Calculated properties

crystal	symmetry	theory	result	observed
orthorhombic NaClO4	Cmcm	HSE06	theoretical minimum direct band gap 8.11 eV; ρ 2.44 g/cm3; E_hull (compound itself excluded from the hull) 99 meV atom⁻¹	density 2530 kg/m³
potassium chromium telluride K3CrTe2	Ibam	r²SCAN+rVV10	theoretical minimum direct band gap 0.76 eV	-
scandium hafnium titanium nitride ScHf2TiN5	Cm	HSE06	theoretical minimum direct band gap 2.22 eV	-
NaLiMnS2	P3m1	r²SCAN	theoretical minimum direct band gap 2.39 eV	-
Ge2ClF7	R3m	HSE06	theoretical minimum direct band gap 6.23 eV	-
cesium sodium beryllium oxide CsNaBe2O3	P-1	r²SCAN+rVV10	theoretical minimum direct band gap 2.92 eV	-
Tl2Ti2O7	C2	HSE06	theoretical minimum direct band gap 3.38 eV; ρ 5.67 g/cm3; E_hull (compound itself excluded from the hull) 78 meV atom⁻¹	-
lead iron chromium oxide Pb2Fe4Cr2O11	R3	r²SCAN+U	theoretical minimum direct band gap 1.95 eV	-
NbS2Br2	P-1	HSE06	theoretical minimum direct band gap 2.48 eV	-
Hg3TiS2Cl6	P-3m1	HSE06	theoretical minimum direct band gap 3.11 eV	-
cadmium manganese oxide CdMn2O4	I41/a	r²SCAN+U	theoretical minimum direct band gap 1.54 eV	-
lanthanum nickel aluminum oxide La2NiAlO6	P21/c	r²SCAN+U	theoretical minimum direct band gap 0.31 eV	-
potassium silver oxide KAgO	I4/mmm	PBE	theoretical minimum direct band gap 1.62 eV	-
Y2ZrO5	P21/m	r²SCAN	theoretical minimum direct band gap 4.86 eV	-
ordered Cs0.5Rb0.5TlF3	R3	HSE06	theoretical minimum direct band gap 4.16 eV	-
nickel manganese oxide NiMnO3	Cmmm	r²SCAN+U	theoretical minimum direct band gap 0.48 eV	NiMnO3 (rhombohedral, R-3): band gap 2.2 eV (nanostructure, UV-visible absorption)